Computed values

Task: estimate the PET-MAD-S 1.6 (machine-learned potential) result for a 2D slab of ordered GeS0.5Se0.5 (remark: doubtful: it relaxed to a cell whose proportions differ from the given one's by over 8%; without LO-TO splitting).
Answer: highest optical phonon frequency at Γ 334 cm^-1

Task: estimate the GGA-PBEsol result for rock-salt LaAs [Fm-3m] (remark: without LO-TO splitting).
Answer: highest optical phonon frequency at Γ 130 cm^-1

Q: What does GFN1-xTB (tight binding) give for CuAu-ordered Ga0.5Al0.5As (remark: without LO-TO splitting)?
A: The highest optical phonon frequency at Γ is 328 cm^-1.

Q: What does DFT-LDA give for CdI2-type MgI2 [P-3m1] (remark: without LO-TO splitting)?
A: The highest optical phonon frequency at Γ is 270 cm^-1.

Q: What does PET-MAD-S 1.6+D3(BJ) (machine-learned potential) give for gamma-InSe [R3m] (+1.5% uniaxial strain along [11-20]) (remark: without LO-TO splitting)?
A: The highest optical phonon frequency at Γ is 231 cm^-1.
Measurements on unstrained InSe (gamma (layered), R3m) find a highest zone-centre phonon of 227 cm⁻¹ (Raman).

Task: estimate the SCAN result for a 2D slab of Hf1 Te2 (+3% in-plane biaxial strain) (remark: without LO-TO splitting).
Answer: highest optical phonon frequency at Γ 173 cm^-1

Q: What does SevenNet-0+D3(BJ) (machine-learned potential) give for KNa4AuSb2 [R-3m] (remark: without LO-TO splitting)?
A: The highest optical phonon frequency at Γ is 185 cm^-1.

Q: What does GFN1-xTB (tight binding) give for SiGe [R-3m] (+1% biaxial strain in the (0001) plane) (remark: without LO-TO splitting)?
A: The highest optical phonon frequency at Γ is 418 cm^-1.
Experimentally, Si0.5Ge0.5 (diamond-type random alloy, Fd-3m) has a highest zone-centre phonon of 490 cm⁻¹ (film, 300 K, Raman scattering).

Q: What does PBE+D3(BJ) give for Sb2 Se2 Te1 [R3m] (biaxial ε∥ = +3%, (0001) plane) (remark: without LO-TO splitting)?
A: The highest optical phonon frequency at Γ is 179 cm^-1.

Q: What does DFT-LDA give for 1T-SnSe2 [P-3m1] (under 1 GPa) (remark: without LO-TO splitting)?
A: The highest optical phonon frequency at Γ is 245 cm^-1.

Task: estimate the GGA-PBEsol result for B1 ZnO (biaxial ε∥ = +0.5%, (001) plane) (remark: without LO-TO splitting).
Answer: highest optical phonon frequency at Γ 258 cm^-1
When ZnO (P63mc) is measured, the highest zone-centre phonon is 552 cm⁻¹ (the silent B1 mode, at 10 K, by inelastic neutron scattering, on a single crystal).

Q: What does PET-OMAD-S (machine-learned potential) give for Cd5Se4Te [I-4m2] (remark: without LO-TO splitting)?
A: The highest optical phonon frequency at Γ is 190 cm^-1.